Simulation summary

* Cs2S3 in #36: DFT-PBEsol V/N 32.9 Å³ per atom [experimental value: volume 34.21 Å³/atom (diffraction)]
* S in #152: DFT-PBEsol (remark: doubtful) a 4.416 angstrom
* InY3Al2N6 in #8: WC (remark: doubtful: it includes the strain energy of another functional's geometry) E_form -1.19 eV/atom
* MgV2O6 in #12, -1.6% strain applied along the [100] axis: DFT-PBEsol a 9.721 angstrom, lattice constant b 3.484 angstrom, unit cell dimension c 6.984 angstrom, crystallographic density Dx 3.162 g/cm³, average nearest-neighbor distance 1.736 angstrom, minimum first-shell coordination distance d_min of Mg 2.022 angstrom [experimental value: MgV2O6 (C2/m): a = 9.28, b = 3.501, c = 6.731 Å (powder, X-ray diffraction, on the paper's own axes)]
* H2O in #20: MACE-MPA-0+D3(BJ) (machine-learned potential) E_form -1.22 eV/atom [experimental value: H2O (ice I (hexagonal), P63/mmc): formation enthalpy -1.0113 eV/atom (273 K)]
* Si3As4 in #159, (0001) in-plane biaxial strain of -3.6%: DFT (r2SCAN) (remark: without LO-TO splitting) highest phonon wavenumber at q = 0 (without LO–TO splitting) 451 cm-1
* zinc-blende CdS in F-43m: DFT-PBE (remark: without LO-TO splitting) highest phonon wavenumber at q = 0 (without LO–TO splitting) 218 cm-1 [experimental value: CdS (F-43m): highest zone-centre phonon 246 cm⁻¹ (film, 4.1 nm, 100 K, in situ resonant Raman)]
* wurtzite AlAs: r²SCAN+D3(BJ) computed direct gap Eg,dir 2.332 eV [experimental value: AlAs (F-43m): smallest direct gap 3.13 eV (Gamma-Gamma)]
* Cd2ZnCl6, ultrathin sheet, +1.2% in-plane biaxial strain: hybrid DFT (HSE06) computed bandgap 5.79 eV
* Ru2CoNiAl4 in R-3m, +2.4% uniaxial strain along [0001]: DFT-PBEsol N(E) within ~0.2 eV of EF 0.224 states/eV per atom
* CuIn in #166: DFT (LDA) N(E) within ~0.2 eV of EF 0.398 states/eV per atom
* Tl3NbSe4 in #217, (110) in-plane biaxial strain of -1%: DFT-PBE computed bandgap 2.04 eV
* rock-salt PbSe in Fm-3m: DFT (LDA) (remark: doubtful: the gap is so narrow that the bands may be crossed or inverted) computed bandgap 0.05 eV [experimental value: band gap 0.26 eV (halite, 298 K)]
* BiSbSe2Te, ultrathin sheet, +1.5% in-plane biaxial strain: DFT-PBEsol valence band maximum below the vacuum level 5.70 eV
* MgHgZnS3 in #156, -2.4% biaxial strain in (0001), no Poisson relaxation: hybrid DFT (HSE06) computed direct gap Eg,dir 2.073 eV
* cubic BAs, (001) in-plane biaxial strain of -1.6%: RPBE computed direct gap Eg,dir 3.211 eV [experimental value: unstrained BAs (F-43m): smallest direct gap 4.12 eV (298 K, ellipsometry)]
* ScRe2SiC in #63: PET-OMat-S (machine-learned potential) minimum optical phonon frequency ω_min at the Γ point (imaginary modes negative) 74.47 cm-1
* HfTiN in #31, +3.6% strain applied along the [010] axis: DFT-PBE V/N 14.1 Å³ per atom
* tetragonal TlSe: DFT-PBEsol minimum optical phonon frequency ω_min at the Γ point (imaginary modes negative) 16.11 cm-1
* Cu3FeSi4 in #146, at 2.5 GPa: DFT-PBE volumetric strain -1.693 %
* Zr5Ge3 in P63/mcm, +1% uniaxial strain along [0001]: DFT-PBE V/N 20.3 Å³ per atom
* InLi3Se2 in #67: DFT-PBE (remark: doubtful: it includes the strain energy of another functional's geometry) E_form -0.69 eV/atom
* CoNiCuAl3 in #38: DFT (LDA) E_form -0.55 eV/atom
* D022 TaAl3 in I4/mmm, +2% uniaxial strain along [110]: DFT (r2SCAN) V/N 15.9 Å³ per atom [experimental value: unstrained TaAl3 (I4/mmm): volume 15.75 Å³/atom (293 K, diffraction)]
* Au4PbGeP4 in #38, (010) in-plane biaxial strain of +1.5%: DFT-PBE longest P–neighbour distance in the first coordination sphere 2.399 angstrom, strain perpendicular to the (010) plane -0.990 %
* TaMnB4 in #47: DFT (LDA) computed bandgap 0.00 eV
* ordered Ge0.3Si0.7 in #8, -2.4% axial strain along [010] at fixed cross-section: RPBE hole eff. mass (directional harmonic avg.) 0.187 m₀
* GeC in #194, input structure in space group P63/mmc: PBEsol+D3(BJ) E_form 0.95 eV/atom
* ordered Mg0.5Zn0.5O in #156: DFT-PBE V/N 12.3 Å³ per atom
* GaAlNSb in #187: DFT-PBE E_form 0.70 eV/atom
* Zr3Si3N8 in #146: DFT (LDA) (remark: doubtful: it includes the strain energy of another functional's geometry) E_form -1.50 eV/atom
* Cu3CoSb2 in P4mm: DFT-PBE (remark: doubtful) N(E) within ~0.2 eV of EF 0.612 states/eV per atom